Calculated properties

rSCAN run on IrCu2Al [F-43m] (remark: doubtful: it includes the strain energy of another functional's geometry) finished: ΔHf = -0.33 eV atom⁻¹
r²SCAN run on Al2SSe2 [Cc], -2% biaxial strain in the (010) plane finished: εs = 8.3
rev-vdW-DF2 run on CaPtGe [P63/mmc] finished: D(E) averaged from about 0.2 eV below to about 0.2 eV above EF = 0.548 states/eV per atom
MS-PBEl run on MgTiRu2 [P4/mmm] finished: atomic volume = 14.8 Å3/atom
HSE run on Sc2Si [Cmcm], on the lattice of Y2Si finished: calculated energy gap = 0.00 eV
r²SCAN run on YNi2GeP [I4mm], on the lattice of YRu2GeP finished: basal-plane resistivity due to electron-phonon scattering at 300 K = 31.14 μΩ-cm, e-ph resistivity at 300 K (I ∥ c) = 15.58 μΩ-cm, electron-phonon interaction constant lambda = 0.449, electronic MFP λe (T = 300 K) = 5.885 nm
HISS run on HfMoGa [P4/nmm] finished: calculated energy gap = 0.00 eV
EAM (force field) run on MgAuPd2 [P4/mmm] finished: elastic tensor component C44 = 58.38 GPa, νH = 0.394, longitudinal sound speed in the polycrystalline material = 4.031 km/s, polycrystalline transverse sound velocity = 1.687 km/s, Debye temperature from elastic wave velocities = 223.0 K
GGA-PBEsol run on Ba4As2HBr [R-3m] finished: softest optical mode frequency at q = 0 (negative if unstable) = 36.33 cm^-1
r²SCAN run on Cs2KNaOI2 [Immm], +1.2% biaxial strain in the (001) plane (remark: without LO-TO splitting) finished: highest Γ-point phonon frequency = 278 cm^-1
Tersoff (force field) run on 8H-SiC, +3% uniaxial strain along [1-100] finished: atomic volume = 10.6 Å3/atom [measured: unstrained SiC (8-layer polytype, P63mc): volume = 10.34 Å³/atom (diffraction)]
r²SCAN run on Zr6WPt [I4/mmm] finished: atomic volume = 20.7 Å3/atom
LC-ωPBE run on Li2Pb2S3 [C2/m] finished: softest optical mode frequency at q = 0 (negative if unstable) = 39.92 cm^-1
HSE run on BeHgZn2S4 [R3m] finished: calculated energy gap = 2.03 eV
r²SCAN+rVV10 run on Zr2S3Se [Pm] finished: ΔHf = -1.60 eV atom⁻¹
MS2 run on Ca2TeF2 [I4/mmm], on the lattice of Sr2TeF2 finished: calculated energy gap = 1.79 eV
r²SCAN+D3(BJ)-ATM run on SrMgOTe [P63mc] finished: average electron effective mass = 0.31 mₑ
CHGNet 0.3.0 (machine-learned potential) run on Ba2MgInZn2Ga4 [C222], -1.5% biaxial strain in the (001) plane (remark: without LO-TO splitting) finished: highest Γ-point phonon frequency = 172 cm^-1
r²SCAN run on Os3As2 [P-3m1], +1.5% shear strain between [0001] and [11-20] finished: softest optical mode frequency at q = 0 (negative if unstable) = 78.80 cm^-1
M08-SO run on Ba3In2O6 [I4/mmm], +1% biaxial strain in the (110) plane finished: calculated energy gap = 4.37 eV [measured: unstrained Ba3In2O6 (tetragonal, I4/mmm): band gap = 2.8 eV (powder)]
GGA-PBEsol run on AuSiAs [R3m] finished: atomic volume = 22.3 Å3/atom
EV93 run on ZrSn2C3 [Imm2] finished: calculated energy gap = 1.43 eV
GGA-PBEsol run on KNa2YCl6 [R3] finished: atomic volume = 27.9 Å3/atom
GGA-PBEsol run on rhombohedral KNbO3 [R3m], +2.4% biaxial strain in the (11-20) plane finished: atomic volume = 13.3 Å3/atom [measured: unstrained KNbO3 (P4mm): volume = 12.98 Å³/atom (diffraction)]